DFT results

MnFeSi2 (P21), (100)-oriented surface, 8.9 Å thick film by DFT-HSE06 → magnetic moment per atom 1.18 μ_B/atom
Ti13Ni2 (P-1), molybdenum incorporated on the titanium sublattice (next to 3 Ni and 11 Ti), Mo doping level: 7.69% by MS-B86bl → density of states N(E) averaged over approximately EF ± 0.4 eV 1.203 states/eV per atom
LuH2Br (R-3m) by HSEsol → calculated Eg (direct) 2.604 eV
Sc5RhPd4 (P4/mmm) by HISS → calculated VBM–CBM gap 0.00 eV
In4Al3P4As3 (P1), neutral phosphorus antisite on the indium site (site 4 of 4), supercell size: 28 atoms by DFT-HSE06 → calculated maximum gap around the Fermi energy 0.574 eV, calculated energy gap between occupied and unoccupied states 0.574 eV
Ti2GaN (P63/mmc), Fe substituting for Ga, 1 in 8 by DFT-PBEsol → density of states N(E) averaged over approximately EF ± 0.4 eV 0.465 states/eV per atom, spin polarisation near the Fermi level -4.58 %, max. atomic spin moment ms 2.209 μ_B
half-Heusler CaAuBi, lutetium incorporated on the calcium sublattice, site fraction 1/8 by DFT-HSE06 → density of states N(E) averaged over approximately EF ± 0.4 eV 0.188 states/eV per atom
silver aluminate (P63/mmc), (10-10)-oriented surface, 12.5 Å thick film by PET-MAD-S 1.6 (machine-learned potential) → γ_surf 1.00 J m⁻²
BaPt2 (Fd-3m), palladium incorporated on the platinum sublattice, site fraction 1/16 by optB86b-vdW (remark: doubtful: it includes the strain energy of another functional's geometry) → energy of substitution 0.22 eV
Ti2Co3NiAl10 (Amm2) by DFT (LDA) (remark: doubtful: it includes the strain energy of another functional's geometry) → E_mix (ref. TiNi2Al5 and TiCo2Al5, both I4/mmm) -1.564 meV per atom
SrAu2Cu (R-3m), nickel incorporated on the copper sublattice, site fraction 1/8 by r2SCAN+rVV10 → energy of substitution 0.43 eV
Mg14NbCu (P-6m2), neutral magnesium vacancy (next to 2 Cu and 10 Mg), 48-atom supercell, elemental reference states by PET-OMat-S (machine-learned potential) → formation energy E_f 0.79 eV
Hf2TaSe3Te3 (Cm), free-standing 2D crystal, 1 layer thick by rVV10 → cleaving energy 0.40 J m⁻²
Mg4Cd5HgTe10 (C222) by DFT-r2SCAN → electron band mass 0.14 m0
AgBiF4 (P4/mmm) by DFT-r2SCAN (remark: doubtful) → harmonic average of the effective mass of holes over crystal directions 5.492 m0
UIrSi3 (I4mm) by DFT (LDA) → calculated VBM–CBM gap 0.00 eV; vs lab value: band gap 0 eV (a metal, no gap)
Heusler TiPd2Al (Fm-3m), (110)-oriented surface, 6.6 Å thick film by r2SCAN+SOC → vacuum work function 4.21 eV
potassium lanthanum sulfide (R-3m), (11-20)-oriented surface, 6.4 Å thick film by r2SCAN+D3(BJ)-ATM → γ_surf 0.88 J m⁻²
Mg2MnGaN4 (Pmn21) by PBEsol+DMFT → largest persistent d-electron local moment in the paramagnet 1.903 μ_B, maximum instantaneous local moment of a d shell 2.407 μ_B
Ba2SrMgO (P4/mmm), potassium incorporated on the barium sublattice, site fraction 1/12 by DFT-PBEsol → density of states N(E) averaged over approximately EF ± 0.4 eV 0.764 states/eV per atom
ScRu2P2 (I4/mmm), neutral Sc vacancy, 25-atom cell by r2SCAN+SOC → density of states N(E) averaged over approximately EF ± 0.4 eV 0.378 states/eV per atom
Mn3Ga2Al2 (C2/m) by DFT (LDA) (remark: doubtful: it includes the strain energy of another functional's geometry) → E_form -0.11 eV/atom
Ti8Ir2Ga (C2/m), (110)-oriented surface, 12.3 Å thick film by DFT (LDA) (remark: doubtful: it includes the strain energy of another functional's geometry) → γ_surf 2.48 J m⁻²
TiTa2Mo (Immm), (010)-oriented surface, 4.6 Å thick film by EAM (force field) → γ_surf 1.86 J m⁻²
MgMnP (P4/nmm) by r2SCAN+rVV10 → density of states N(E) averaged over approximately EF ± 0.4 eV 0.374 states/eV per atom, spin polarisation near the Fermi level 35.92 %, max. atomic spin moment ms 2.420 μ_B
Hf2GeAs3 (P-4m2), neutral hafnium vacancy, 24-atom supercell, elemental reference states by optB86b-vdW (remark: doubtful: it includes the strain energy of another functional's geometry) → formation energy E_f 4.33 eV
Ge2MgSb7Te14 (Cm), far pair by DFT-HSE06 (remark: doubtful: it includes the strain energy of another functional's geometry) → energy change ΔE on forming the pair from isolated defects 0.070 eV
SiGe3C4 (Cm), neutral Ge-on-C antisite (site 2 of 4), 32-atom cell, from the pure elements by DFT-r2SCAN → formation energy E_f 4.15 eV
Zr2PdSi2 (P4/mbm), neutral palladium antisite on the zirconium site, 40-atom supercell, elemental reference states by DFT-HSE06 (remark: doubtful: it includes the strain energy of another functional's geometry) → formation energy E_f 1.65 eV
Zr3Cu4Al2 (C2/m) by MACE-MPA-0 (machine-learned potential) → E_form -0.31 eV/atom
PrRuGe (P4/nmm) by PBEsol+SOC → calculated VBM–CBM gap 0.00 eV
Co3PdNi2 (P-6m2), (11-20) surface, 3.8 Å film by DFT-HSE06 → density of states N(E) averaged over approximately EF ± 0.2 eV 0.215 states/eV per atom, spin polarisation near the Fermi level 17.32 %, max. atomic spin moment ms 2.289 μ_B